GFN1-xTB (tight binding) predicts that Ge9C (R3m) (-1.6% uniaxial strain along [0001]) has an atomic volume of 21.9 Å³ per atom.
PBE0 predicts that MgLaCuP2 (P3m1) has a calculated E_g^dir of 2.505 eV.
As measured, unstrained MgGeO3 (Pbca) has an optical gap of 5.68 eV (polycrystal, 295 K, diffuse reflectance). DFT-PBEsol gives post-perovskite magnesium metagermanate (Cmcm, orthorhombic) ((010) in-plane biaxial strain of +2%, no out-of-plane cell relaxation) a calculated E_g of 2.38 eV.
DFT (LDA) predicts that K2CoO2F (P-3m1, trigonal) (remark: doubtful) has an electron effective mass of 3.68 mₑ.
SOGGA gives PbSnSSe (R3m, rhombohedral) (biaxial ε_∥ = +0.8%, (0001) plane) an atomic volume of 25.7 Å³ per atom.
DFT-PBEsol gives ordered BaSi0.5Ge0.5Se3 (C2, monoclinic) an electron effective mass of 0.35 mₑ.
DFT-PBEsol predicts that YScAl2O6 (R-3) has an electron effective mass of 1.79 mₑ.
DFT-r2SCAN predicts that Ta2Nb2Mo3Pt (Pmmm) has an average bond length from Ta to its 8 closest atoms of 2.787 Å.